Calculated properties

Within r2SCAN, an interstitial hydrogen atom (H_i) in LuIrB4 (Cmmm) is found to have a binding energy E_b of one inserted H atom of -1.65 eV, a relaxation volume of one H interstitial of 2.9 Å³ and a net cell magnetic moment change ΔM for one added H atom of 0.00 μ_B.
Within HSE06, NaAs4O6Br (P6/mmm) is found to have a calculated bandgap energy of 4.23 eV.
Mg3V5B12 (P-6m2) was studied in r2SCAN, where its heat of formation equals -0.59 eV/atom.
Within our DFT code (PBEsol), Si: silicon with 1 As added and 3 Si removed, in charge state −2, structure 599a70 is found to have an E − E_start of -0.28 eV.
Cs3KF4 (Pm-3m) was studied in r2SCAN, where its average volume per atom equals 25.6 Å³/atom.
Mg2ScAlO5 (P6_3/mmc) was studied in G₀W₀@r2SCAN, where its calculated direct–fundamental quasiparticle gap difference (G₀W₀, electron–hole interaction neglected) equals 0.00 eV.
Within HSE06, BaSbO3 (Fm-3m) is found to have a calculated bandgap energy of 1.47 eV. In the lab, it shows a smallest direct gap of 2.54 eV (breathing-distorted cubic perovskite, powder, 300 K, diffuse reflectance spectroscopy).
Within r2SCAN+rVV10, TlYS2 (P6_3/mmc) is found to have a heat of formation of -1.74 eV/atom.
Ca3BiBr3 (Pm-3m) was studied in r2SCAN+rVV10, where its net magnetic moment μ equals 0.00 μB per atom.
KLiS (P4/nmm) was studied in r2SCAN, where its ρ equals 2.01 g cm⁻³, its decomposition energy (negative if stable) equals -41 meV per atom and its cohesive energy equals 3.22 eV/atom.
ZrGaSb (I4/mmm) was studied in r2SCAN, where its ρ equals 7.27 g cm⁻³, its decomposition energy (negative if stable) equals 104 meV per atom, its cohesive energy equals 4.24 eV/atom and its DOS(E_F) equals 0.68 per eV per atom.
a ThTl3(111) slab (Pm-3m) was studied in r2SCAN, where its work function Φ equals 3.70 eV.
H|Ge4|H with 21×10¹² holes per cm² was studied in Quantum ESPRESSO (PBE, charged gate), where its Stark-induced change in the band gap equals -34 meV and its gate bias voltage equals -1.42 V.
Dy5Pd2In (I4/mcm) (species: H2 O2) was studied in r2SCAN, where its energy released on H2 uptake equals 2.31 eV per molecule, its first-step H2 uptake by mass equals 0.35 %, its energy released on O2 uptake equals 12.86 eV per molecule and its first-step O2 uptake by mass equals 1.4 %.
ilmenite-type TlSbO3 (R-3) was studied in r2SCAN+rVV10, where its heat of formation equals -1.43 eV/atom.
Within VASP (RPBE), Pt/Rh/Ir(111) (ε = +1.8%, T = 110 °C) is found to have an ε_d of -2.20 eV, a minimum exchange energy with the second layer of 0.41 eV, an atop M–CO stretch frequency of 472 cm⁻¹, a desorption temperature T_des of 311 K and a surface coverage of adsorbed CO of 0.26 ML.
Within r2SCAN+rVV10, Nb3Cl7 (I4/m) is found to have an average volume per atom of 22.2 Å³/atom. Experimentally, Nb3Cl7 (Cmce) has a volume of 22.77 Å³/atom (diffraction).
Within r2SCAN, Ra2BaTiO5 (P4mm) is found to have a net magnetic moment μ of 0.00 μB per atom.
Within r2SCAN, SrSmThAl6H (P3m1) is found to have a ρ of 4.75 g cm⁻³ and a DOS(E_F) of 0.287 per eV per atom.
Within VASP (RPBE), the Pt overlayer on Ru(0001) at a temperature of 175 °C and a pressure of 1000 Pa (remark: counted from water less hydrogen) is found to have a ΔE_O of 1.92 eV.
pyrochlore lutetium stannate was studied in r2SCAN, where its average volume per atom equals 12.4 Å³/atom.
CaZnOSe (P6_3mc) was studied in r2SCAN, where its net magnetic moment μ equals 0.00 μB per atom.
CsY3Te4 (R-3m) was studied in PBE, where its heat of formation equals -1.37 eV/atom.
KCaBi (Pnma) was studied in HSE06, where its calculated bandgap energy equals 1.42 eV.
FeRuP (Pnma) was studied in r2SCAN, where its ρ equals 8.82 g cm⁻³, its decomposition energy (negative if stable) equals 33 meV per atom, its cohesive energy equals 5.18 eV/atom and its DOS(E_F) equals 0.51 per eV per atom.
ErFe2B2 (I4/mmm) was studied in r2SCAN, where its heat of formation equals -0.39 eV/atom.
The (0001) surface of Tl2O (R-3m) was studied in r2SCAN+rVV10, where its ionisation energy equals 5.05 eV.
the −2.4%-strained heterostructure on GaN with the barrier sequence (AlN)_10(GaN)_1, a top contact of NbC and In incorporated in channel plane 3 was studied in our DFT code (PBE) (remark: planes in order from the GaN), where its sheet carrier density equals 16.7 10¹²/cm², its mean height of the potential barrier equals 2.22 eV, its lowest buckling distance among the nitride planes equals 0.61 angstrom, its 2DEG depth equals 5.99 angstrom and its subband level spacing ΔE_sub equals 1.16 eV.
a HfW2Au(001) slab (P4/nmm) was studied in r2SCAN+rVV10, where its specific surface energy equals 1.77 J/m².
AgGeCl3 (R3) was studied in r2SCAN+rVV10, where its net magnetic moment μ equals 0.00 μB per atom.
Within r2SCAN, the (10-10) surface of MgZnO2 (P3m1) is found to have a specific surface energy of 1.31 J/m².
Within r2SCAN, CaBeGe (P4/nmm) is found to have a bulk elastic modulus of 61 GPa.